formula, space group, system, experiment, method, remark, result
tin dioxide, P2₁, -, SnO2 (P42/mnm): volume = 11.91 Å³/atom (diffraction), HISS, doubtful, cell volume per atom 24.2 Å³/atom
GaZr₃, Pm3̄m, on the lattice of Zr3Sn, -, HISS, -, electronic density of states near the Fermi level (within about 0.2 eV) 0.666 states/eV per atom; average Fermi velocity 3.913 10⁵ m/s
CIrV₂, R3m, -, -, SOGGA, -, cell volume per atom 11.1 Å³/atom
lead hafnate, R3c, -, "PbHfO3 (perovskite, Pbam): band gap = 3.4 eV (optical measurement)", TASK, -, calculated bandgap 4.58 eV
BaYLi2, P4/mmm, -, -, WC, -, electronic density of states near the Fermi level (within about 0.4 eV) 1.303 states/eV per atom
GeO₈Ti₃, P4̄m2, -, -, DFT (r2SCAN), doubtful: the cell and its end members may not have kept one structure, ΔH_mix relative to TiO₂ (Fd3̄m) and GeO₂ (Fd3̄m) -24.05 meV/atom
AsCdK, P4/nmm, -, -, DFT (PBEsol), -, cell length a 4.516 Å; c-axis lattice parameter 7.871 Å; ρ_calc 4.686 g/cm³; average nearest-neighbor distance 2.986 Å
Al₂Cu₂SSeTe₂, C2, +3% uniaxial strain along [010], -, DFT (PBEsol), -, "strain energy 3.057 meV/atom; uniaxial stress (+ tensile, − compressive) 1.459 GPa"
vanadium aluminum carbide, R3̄m, -, -, DFT (r2SCAN), -, in-plane ρ0 × λ (⊥ c) 9.221 10⁻¹⁶ Ω m²; ρ × λ parallel to the c axis 10.29 10⁻¹⁶ Ω m²; structural energy difference relative to the P63/mmc form 98.21 meV/atom
Co₄RhTi, F4̄3m, -, -, MACE-MPA-0 (machine-learned potential), -, bulk modulus B 206 GPa
wurtzite CdSe, P63mc, -, band gap = 1.7 eV (300 K), hybrid DFT (HSE06), -, calculated bandgap 1.54 eV
PtSiTi, P6₃mc, -, -, PET-OMAD-S (machine-learned potential), -, cell volume per atom 15.1 Å³/atom